formula & space group & system & functional & result & lab value \\
\hline
Ta$_{7}$W intermetallic & P$\bar{4}$m2, No. 115 & - & HSE06 & calculated E$_{g}$ 0.0 eV & - \\
palladium(II) selenite (PdSeO$_{3}$) & P2$_{1}$/m, No. 11 & - & r²SCAN+rVV10 & atomic volume 15 Å³/atom & volume = 15.14 Å³/atom (193 K, diffraction) \\
strontium molybdate(VI) (SrMoO$_{4}$) & Cmcm, No. 63 & (1 0 0) surface plane, 11.4 Å film & r2SCAN & calculated E$_{g}$ 4.3 eV & - \\
CuBSSe & Cc, No. 9 & chlorine at the sulfur position (ClS), 1 in 10 & r2SCAN & a 7.332 angstrom; b lattice parameter 7.277 angstrom; length of lattice vector c 5.932 angstrom; mean dopant-site bond length (CN = 2) 2.161 angstrom; volumetric strain based on volume per atom 1.484 % & - \\